Computed values

Measurements on Mg2PN3 (Cmc21) find a volume of 10.87 Å³/atom (diffraction). Within r²SCAN+rVV10, Mg2PN3 (Cmc21) is found to have an atomic volume of 10.7 A^3/atom.
Within r²SCAN, SrHg$_3$ (No. 194) is found to have an atomic volume of 27.2 A^3/atom.
As measured, K3NbO(AsO4)2 (Pnma) has a volume of 15.96 Å³/atom (diffraction). K$_3$NbO(AsO$_4$)$_2$ (No. 62) was studied in r²SCANh, where its atomic volume equals 16.0 A^3/atom.
ScIn (No. 123) was studied in r²SCAN, where its atomic volume equals 22.3 A^3/atom.
MgIn2N2 (R-3m) was studied in r²SCAN, where its atomic volume equals 14.5 A^3/atom.
LuZn3GaO6 (R3m) was studied in HSE, where its atomic volume equals 12.1 A^3/atom.
Within r²SCAN, HfTa3C4 (Pm-3m) is found to have an atomic volume of 11.4 A^3/atom.
Cd$_2$Zn$_2$Te$_3$S (No. 5) was studied in r²SCAN+rVV10, where its atomic volume equals 28.6 A^3/atom.